DFT results

According to DFT-PBEsol, the neutral B interstitial (B_i) in trigonal Nb3C2I in P-3m1, no. 164 (24-atom cell) has a greatest distance moved by any host atom of 1.469 Å.
According to DFT-PBE, Mn substituting for In (Mn_In) in rhombohedral Cu3InO2 in R-3m, no. 166 (1 in 4) has a lattice constant a of 5.994 Å, a c-axis lattice parameter of 9.111 Å, an average of the 2 shortest interatomic distances from the doping site of 1.911 Å and a relative change in mean atomic volume of -5.308 %.
According to PW91, trigonal Al3Pt2 in P-3m1, no. 164 has a DOS near EF (about ±0.4 eV) of 0.191 states/eV per atom.
At the DFT-PBEsol level, a (11-20) slab of rhombohedral CoAl (cobalt monoaluminide) in R-3m, no. 166 (9.4 Å film) shows an average nearest-neighbor distance ⟨dNN⟩ of 2.427 Å, a slab thickness between the outermost nuclei of 8.233 Å and a min. internuclear distance of 2.327 Å.
At the DFT-PBEsol level, wurtzite aluminium arsenide(11-20) (8.0 Å film) shows an average nearest-neighbor distance ⟨dNN⟩ of 2.427 Å, a slab thickness between the outermost nuclei of 6.455 Å and a min. internuclear distance of 2.407 Å.
At the PBE0@PBE level, alpha-stannous sulfide(110) in Pnma, no. 62 (5.7 Å film) shows a calculated lowest direct band-gap energy E_dir of 2.322 eV. In the lab, bulk SnS (orthorhombic puckered-layer (Pmcn), Pnma) shows a smallest direct gap of 1.28 eV (300 K, polarized reflection/transmission).
At the PBEsol+D3 level, Ga2AlP2As in P3m1 shows an electron effective mass m* of 0.10 m0.
At the AM05 level, tetragonal CuRuWTi(110) in P4mm, no. 99 (8.8 Å film) shows a vacuum work function of 4.32 eV.
According to HSEsol, Cd substituting for In (Cd_In) in a sheet of InTe (indium(II) telluride) (1 in 18) has a calculated largest Eg near the Fermi energy of 1.571 eV, a calculated energy gap between occupied and unoccupied states of 0.318 eV and a maximum spin magnetic moment on a single atom of 0.091 μ_B.
According to DFT-PBE, a neutral Zn vacancy (site 2 of 2) in MgZn2O3 in P21 (24-atom cell) has a net μ_spin per cell of 2 μ_B and a maximum spin magnetic moment on a single atom of 0.355 μ_B.
According to rev-vdW-DF2, monoclinic ordered SnS0.5Se1.5 in Pc, no. 7 has a formation energy per atom of -0.38 eV per atom.
At the DFT-r2SCAN level, Ti2CGe MAX phase in P63/mmc shows a DOS near EF (about ±0.4 eV) of 0.397 states/eV per atom.
According to DFT-r2SCAN, orthorhombic ordered Ge0.5Si0.5O2(110) in C2221, no. 20 (10.0 Å film) has an E_vac − E_CBM of 3.87 eV.
According to DFT-HSE06, Ga2Te2S in Cc has a calculated largest Eg near the Fermi energy of 1.607 eV and a calculated energy gap between occupied and unoccupied states of 1.607 eV.
At the DFT-PBEsol level, a (0001) slab of hexagonal Ge (germanium) in P63/mmc, no. 194 (7.4 Å film) shows a vacuum work function of 3.85 eV. Experimentally, Ge (Fd-3m) has a work function of 4.5 eV (contact potential).
At the PET-MAD-S 1.6 (machine-learned potential) level, orthorhombic Si2CGe(100) in Pmn21, no. 31 (9.9 Å film) shows a specific surface energy of 0.60 J/m².
At the HSE06@PBE level, CuPt-ordered In0.5Al0.5P(11-20) (8.1 Å film) shows an ionization potential of 5.94 eV.
According to DFT-PBE, monoclinic HfSiO4 (hafnium(IV) silicate) in P21/c, no. 14 has a calculated band-gap energy of 3.10 eV. Experiment gives HfSiO4 (amorphous) a band gap of 6.0 eV.
According to DFT (LDA), rhombohedral ZnSiN2 (zinc silicon nitride) in R3m, no. 160 has an electron effective mass m* of 0.23 m0.
According to DFT (LDA), cubic barium difluoride has an average volume per atom of 18.5 Å³ per atom. In experiments on it, the volume is 19.86 Å³/atom (diffraction).
According to r²SCAN+D3(BJ), P substituting for S (next to 3 W) in TaWS2Se2 in P3m1 (1 in 8) has an energy of substitution of 1.76 eV.
At the revPBE+D3(BJ) level, Sr2CaGa3Ge3H3 in R3 shows a formation energy per atom of -0.52 eV per atom.
At the PET-OMat-S (machine-learned potential) level, Cu substituting for Cd (Cu_Cd) in monoclinic ZnCdMgO3 in P21/m, no. 11 (1 in 4) shows an energy of substitution of 1.26 eV.
According to DFT-PBE, thortveitite-type In2Ge2O7 in C2/m has an average volume per atom of 13.5 Å³ per atom. Measurements on In2Ge2O7 (C2/m) find a volume of 12.54 Å³/atom (diffraction).
At the r²SCANh level, Sb substituting for S (next to 4 Cd) in Cd2ZnS3 in P3m1 (1 in 12) (remark: doubtful) shows a calculated largest Eg near the Fermi energy of 0.544 eV, a net μ_spin per cell of 0.999 μ_B and a maximum spin magnetic moment on a single atom of 0.302 μ_B.
According to PBE+D3, a neutral Bi monovacancy (V_Bi) in half-Heusler BiCuMg in F-43m, no. 216 (24-atom cell) has a DOS near EF (about ±0.4 eV) of 0.302 states/eV per atom.
According to DFT-PBE, orthorhombic RhIr in Pmmm, no. 47 has a DOS near EF (about ±0.2 eV) of 1.165 states/eV per atom.
At the DFT (LDA) level, cubic ordered SrSe0.75S0.25 in Pm-3m, no. 221 shows a hole effective mass mh* harmonically averaged over directions of 0.394 m0, a shear modulus (VRH average) of 32.61 GPa, a Young's modulus (Voigt–Reuss–Hill average) of 80.87 GPa, an ω_max(Γ) of the simulation cell of 173.1 cm⁻¹, an alloy formation enthalpy from the Fm-3m parent compounds SrSe and SrS of 10.41 meV/atom and an isotropic Poisson ratio (VRH) of 0.240.
At the PBEsol+D3(BJ) level, a sheet of BAs shows an E_vac − E_CBM of 4.22 eV.
According to DFT (LDA), tetragonal ordered AlP0.4As0.6(100) in I-4m2, no. 119 (5.9 Å film) has a calculated band-gap energy of 0.24 eV.
At the rev-vdW-DF2 level, a 2D sheet of monoclinic WTeSe in C2/m, no. 12 (1 layer) shows a hole effective mass mh* harmonically averaged over directions of 0.441 m0.
At the MACE-MPA-0 (machine-learned potential) level, orthorhombic tridymite (silicon(IV) oxide) in C2221, no. 20 shows an average volume per atom of 15.8 Å³ per atom. In experiments on it, the volume is 15.08 Å³/atom (diffraction).